DFT results

Formula	Space group	Theory	Result	expt.
monoclinic Ga4 In1 O15 Sc3 Ti1 Zn1	C2	r²SCAN	electronic part of the relative permittivity (ε_el) 4.02; minimum optical phonon frequency at q = 0 32 cm^-1	-
rhombohedral Hf1 Mg1 O3	R3c	HSE	electronic part of the relative permittivity (ε_el) 3.67; minimum optical phonon frequency at q = 0 160 cm^-1; highest zone-centre phonon wavenumber with the longitudinal-optical (LO) correction 767 cm^-1	-
orthorhombic Al1 O3 Y1	Pbcm	r²SCAN	electronic part of the relative permittivity (ε_el) 3.90; minimum optical phonon frequency at q = 0 58 cm^-1; highest zone-centre phonon wavenumber with the longitudinal-optical (LO) correction 778 cm^-1	Al1 O3 Y1 (orthorhombic distorted perovskite (Pbnm), Pnma): electronic permittivity 3.7 (single crystal, along c, 300 K, spectroscopic ellipsometry)
monoclinic F8 Sr1 Y2	C2/m	r2SCAN0	electronic part of the relative permittivity (ε_el) 2.28; minimum optical phonon frequency at q = 0 10 cm^-1; highest zone-centre phonon wavenumber with the longitudinal-optical (LO) correction 533 cm^-1	-
rock-salt BaO	Fm-3m	r²SCAN	electronic part of the relative permittivity (ε_el) 3.88; minimum optical phonon frequency at q = 0 103 cm^-1; highest zone-centre phonon wavenumber with the longitudinal-optical (LO) correction 404 cm^-1	electronic permittivity 4 (298 K)
NiWO4	P2/c	HSE06, on the structure from r2SCAN+U	electronic part of the relative permittivity (ε_el) 4.94	-
orthorhombic Ba1 O6 Ta2	Cmcm	r²SCAN	electronic part of the relative permittivity (ε_el) 4.70; minimum optical phonon frequency at q = 0 -27 cm^-1; highest zone-centre phonon wavenumber with the longitudinal-optical (LO) correction 918 cm^-1	-
cubic Ba2 O6 Sb1 Sc1	Fm-3m	r²SCAN	electronic part of the relative permittivity (ε_el) 4.20; minimum optical phonon frequency at q = 0 120 cm^-1; highest zone-centre phonon wavenumber with the longitudinal-optical (LO) correction 748 cm^-1	-
λ-NdBO3	-	r²SCAN	electronic part of the relative permittivity (ε_el) 3.56; minimum optical phonon frequency at q = 0 104 cm^-1; highest zone-centre phonon wavenumber with the longitudinal-optical (LO) correction 1416 cm^-1	-
triclinic Hf5 Mg2 O12	P-1	r²SCAN	electronic part of the relative permittivity (ε_el) 4.12; minimum optical phonon frequency at q = 0 93 cm^-1; highest zone-centre phonon wavenumber with the longitudinal-optical (LO) correction 769 cm^-1	-
orthorhombic Ag2 Ba3 O5 Te2 Y2	Cmc21	r²SCAN	electronic part of the relative permittivity (ε_el) 5.56; minimum optical phonon frequency at q = 0 30 cm^-1; highest zone-centre phonon wavenumber with the longitudinal-optical (LO) correction 698 cm^-1	-
BaPa2O6	P-31m	r²SCAN	electronic part of the relative permittivity (ε_el) 3.72; minimum optical phonon frequency at q = 0 74 cm^-1; highest zone-centre phonon wavenumber with the longitudinal-optical (LO) correction 667 cm^-1	-